Simulation summary

mBEEF gives Pd₄In₃Ca in Im3̄m, #229 an E_f of -0.6 eV/atom.

PBEsol gives HfNb3P2 in I4mm a volume per atom of 16 Å3/atom.

HSE06 predicts that RuPbTeO₆ in P312, #149 has a frequency of the lowest Γ-point optical mode (negative values denote imaginary frequencies) of 67.81 1/cm.

PET-MAD-S 1.6 (machine-learned potential) predicts that Si₄C₃Ge in Pmm2, #25 (+2% biaxial strain in the (001) plane, other dimensions held) has an elastic strain energy of 11.41 meV/atom and an avg. in-plane stress (+ = tension) of 7.106 GPa.

r²SCAN gives CdSnS3 in Pnma a theoretical min. direct gap of 0.219 eV.

r²SCAN gives Pb4CdHgS4Se2 in P1 a highest phonon frequency at q = 0 for the cell used in the calculation of 263.0 1/cm and a mixing enthalpy with respect to Cm Pb₂CdS₂Se and Cm Pb₂HgS₂Se of 0.202 meV/atom.

r2SCAN0 predicts that zincblende MgTe has a theoretical E_g of 4.3 eV. In experiments on it, the band gap is 3.6 eV.

r²SCAN predicts that CuAgCaSi₂ in I4̄m2, #119 (at 6 GPa) has a volume per atom of 17 Å3/atom.

PBEsol gives Si₇C in Amm2, #38 (+3.38% shear strain between [100] and [001]) a frequency of the lowest Γ-point optical mode (negative values denote imaginary frequencies) of 82.88 1/cm.

r²SCAN predicts that LaAg2Si2 in Fmmm has a unit-cell edge length a of 6.083 Å, a cell parameter along the b axis of 6.105 Å, a length of lattice vector c of 10.65 Å, a ρ of 6.899 g/cm^3, an average nearest-neighbor distance ⟨d_NN⟩ of 2.637 Å and an average distance from Ag to its 4 nearest neighbors of 2.621 Å.

vdW-DF2 gives rhombohedral FeLaO₃ a density of states N(E) averaged over approximately E_F ± 0.2 eV of 0.666 states/eV per atom, a spin polarisation of the electronic states near the Fermi level of -67.05 % and a maximum atom-resolved spin moment of 2.732 Bohr magnetons. Experimentally, FeLaO3 (Pnma) has an ordered moment of 4.6 μB (for Fe).

HSE06 predicts that Au4SnSiBi4 in Pm has a density of states N(E) averaged over approximately E_F ± 0.4 eV of 0.318 states/eV per atom and a mixing enthalpy with respect to P21/m Au₂SnBi₂ and P21/m Au₂SiBi₂ of 11.38 meV/atom.

r2SCAN+D3(BJ) gives LiGe2H3O5 in P1 (remark: doubtful: it includes the strain energy of another functional's geometry) an E_f of -1.3 eV/atom.

HSE06 gives SrH₂PbO₂Cl₂ in Cm, #8 a highest phonon frequency at q = 0 for the cell used in the calculation of 3827 1/cm.

LDA predicts that SnFeRuZr in F4̄3m, #216 (+2.4% uniaxial strain along [110]) has a volume per atom of 15 Å3/atom.

CHGNet 0.3.0 (machine-learned potential) gives Pb2Sb2O4BrCl in Amm2 (-0.8% uniaxial strain along [001]) (remark: doubtful: it relaxed to a cell whose proportions differ from the given one's by over 8%) a volume per atom of 21 Å3/atom.

r2SCAN+rVV10 predicts that HfNbPtS6 in P3m1 has a density of states N(E) averaged over approximately E_F ± 0.2 eV of 0.263 states/eV per atom.

PBEsol predicts that ordered CdSe₀.₂₅Te₀.₇₅ in Cmmm, #65 has an E_f of -0.3 eV/atom.

rev-vdW-DF2 gives Rh₃K₃TeSe₅ in Cm, #8 (remark: doubtful: it includes the strain energy of another functional's geometry) a mixing enthalpy with respect to R3̄m KRhSe₂ and R3̄m KRhTe₂ of 9.448 meV/atom.

MACE-MPA-0 (machine-learned potential) gives Nb₂SrBa₃O₉ in P3̄m1, #164 (+1% uniaxial strain along [11-20]) a volume per atom of 16 Å3/atom. In the lab, unstrained Nb2SrBa3O9 (P63/mmc) shows a volume of 16.33 Å³/atom (diffraction).

WC gives Ga₃RuMg₂ in R3̄m, #166 an E_f of -0.3 eV/atom.

HISS predicts that D019 InNi₃ (-2.4% uniaxial strain along [1-100], other dimensions held) has a theoretical E_g of 0.0 eV. Experimentally, unstrained InNi3 (P63/mmc) has a band gap of 0 eV (a metal, no gap).

HSE06 predicts that Ga₂CoSe₄ in I4̄2m, #121 (-0.75% biaxial strain in the (001) plane) has a highest phonon frequency at q = 0 for the cell used in the calculation of 298.8 1/cm, a maximum atom-resolved spin moment of 2.584 Bohr magnetons, an elastic strain energy of 0.660 meV/atom and an avg. in-plane stress (+ = tension) of -0.614 GPa.

PBEsol predicts that TiCu₂Ag₂Te₄ in I4̄2m, #121 (remark: doubtful) has a static dielectric constant of 13.

r2SCAN-L gives Cd₄Mg₂S₃Se₃ in P3m1, #156 a theoretical min. direct gap of 1.357 eV.

vdW-DF3-opt1 predicts that InAl4PAs4 in R3m has an E_f of -0.4 eV/atom.

PBEsol gives ordered LiAlSe₀.₅Te₁.₅ in C2, #5 a polycrystalline transverse sound velocity of 1.852 km/s and a θ_D^el of 203.9 K.

WC predicts that ordered Ge₀.₂₅Si₀.₇₅ in P4̄m2, #115 (+0.75% biaxial strain in the (001) plane) has an elastic strain energy of 1.134 meV/atom and an avg. in-plane stress (+ = tension) of 1.172 GPa.

PBEsol gives Sr₃BaSbBr₅ in Imm2, #44 (-1.6% biaxial strain in the (010) plane) a theoretical min. direct gap of 1.232 eV.

LDA gives MnSi in Pm3̄m, #221 a density of states N(E) averaged over approximately E_F ± 0.2 eV of 0.905 states/eV per atom, a ⟨v_F⟩ of 4.276 10⁵ m/s, an isotropic shear modulus μ (Hill approximation) of 128.3 GPa, a Hill-averaged Young's modulus of 330.8 GPa, an elastic stiffness c11 of 399.3 GPa and an elastic stiffness c12 of 192.9 GPa.

BEEF-vdW predicts that ordered Co₄Sn₀.₅Ge₀.₅ in C2/m, #12 has a magnetic moment per atom of 1.1 Bohr magnetons per atom.

r²SCAN gives Hg4MgS4Te in Imm2 a volume per atom of 27 Å3/atom.